First-principles data

- Sc2O2Se (#71): MS-PBEl hole mass (harmonic mean over directions) 1.213 m_e
- In2B2PAs3 (#8), under biaxial strain of -1.5% in the (010) plane: HSE06 computed smallest direct gap 0.438 eV
- Ti2WRu3Si3 (Amm2), on the lattice of Zr2WRu3Si3: PBEsol density of states within about 0.2 eV of the Fermi level 0.710 states/eV per atom
- Sr4TeSe3 (P4/mmm): DD-r2SCANH computed band gap 3.32 eV
- Ti3MoSi4C8 (#160), under an applied pressure of 6 GPa: r2SCAN volume 11.4 Å³ per atom
- Hf2SiGeO8 (#65): DD-RSH-CAM computed smallest direct gap 4.603 eV
- Mo2Ru3 (#156), under an applied pressure of 12 GPa: r2SCAN lattice constant a 2.711 Å, lattice constant c 21.83 Å, density 11.84 g/cm³, mean distance to the nearest neighbour 2.654 Å, shortest distance from Ru to its first shell of neighbours 2.622 Å, longest distance from Ru to its first shell of neighbours 2.711 Å
- ZnSe (#225): MS-PBEl computed band gap 0.00 eV [experimental value: ZnSe (zincblende, F-43m): band gap = 2.67 eV]
- Ba2PdNiSb2 (#187), biaxially strained by +2.4% in the (0001) plane, cell otherwise fixed: MACE-MPA-0 (machine-learned potential) energy relative to the unstrained cell 14.65 meV/atom, mean in-plane stress, positive in tension 3.091 GPa
- C4H10N2O4 (#19), under biaxial strain of -1% in the (001) plane: rVV10 mean electron effective mass 3.40 electron masses
- Mg2Zn3Se5 (#44), at the lattice parameters of Mg2Zn3S5: GW (G0W0 from r2SCAN) computed band gap 3.82 eV
- HfAu2 (#139): r2SCAN lowest optical phonon at the zone centre (negative if imaginary) 93.28 cm⁻¹
- CdZn3S3Se (#156): PBEsol mean electron effective mass 0.13 electron masses
- RbMgCuTe2 (I-4m2): AM05 shear modulus (Hill average) 11.53 GPa, Young's modulus (Hill average) 29.47 GPa, elastic constant C11 55.91 GPa, elastic constant C12 6.75 GPa, elastic constant C13 11.19 GPa
- TaIrCuIn (#216): vdW-DF-C09 bulk modulus 221 GPa
- Ti (#166): MEAM (force field) volume 17.6 Å³ per atom [experimental value: Ti (P63/mmc): volume = 17.64 Å³/atom (diffraction)]
- MnNi6Cd (#187): PET-OMat-S (machine-learned potential) bulk modulus 155 GPa
- HfWO4 (#119): SevenNet-0 (machine-learned potential) (remark: doubtful: it relaxed to a cell whose proportions differ from the given one's by over 8%) shear modulus (Hill average) 26.13 GPa, Young's modulus (Hill average) 73.30 GPa, elastic constant C11 220.3 GPa, elastic constant C12 87.54 GPa, elastic constant C13 102.9 GPa, elastic constant C33 133.6 GPa
- Au2I4BrCl (#6), at the lattice parameters of Cu2I4BrCl: DSH computed band gap 1.84 eV
- Al2TeSe4 (#12): rVV10 volume 27.1 Å³ per atom
- Nb3W5 (Im-3m): PBEsol volume 16.3 Å³ per atom
- GaSF (#156), under an applied pressure of 1 GPa: rVV10 mean electron effective mass 0.26 electron masses
- C26H16O2 (#14), under biaxial strain of +2% in the (010) plane: non-SCC DFTB+LJ (tight binding) computed smallest direct gap 2.497 eV
- CrAu3 (Pm-3m), spins 120° spiral: PBEsol net magnetic moment 0.00 μB per atom